Computed values

formula; space group; system; observed; method; cell volume per atom [A^3/atom]
thallium indium chloride (Tl2InCl3); Cmmm, #65; -; -; PET-MAD-S 1.6 (machine-learned potential); 28.1
hexagonal boron nitride; -; under 2 GPa; BN (P63/mmc) at ambient pressure: volume 9.04 Å³/atom (diffraction); GFN1-xTB (tight binding); 8.3
scandium(III) nitride; P63/mmc, #194; -; ScN (Fm-3m): volume 11.39 Å³/atom (diffraction); DFT (PBE); 11.8
Ti2Nb2Co5Ni intermetallic; P4/mmm, #123; -0.75% uniaxial deformation along [110]; -; DFT (PBE); 13.2
gallium aluminum oxide (GaAlO3); P21, #4; -; -; DFT (PBEsol); 13.9
SmBCO (Sm123); -; +1.2% isotropic strain within the (001) plane; unstrained Ba2SmCu3O7 (Pmmm): volume 13.57 Å³/atom (diffraction); DFT (PBEsol); 13.3
strontium nickel cobalt oxide (Sr2NiCoO6); P4/mmm, #123; -2.4% isotropic strain within the (100) plane; -; DFT (PBE); 11.1
germanium disulphide; Ibam, #72; -1.2% isotropic strain within the (001) plane; unstrained GeS2 (I-42d): volume 22.88 Å³/atom (diffraction); rVV10; 25.3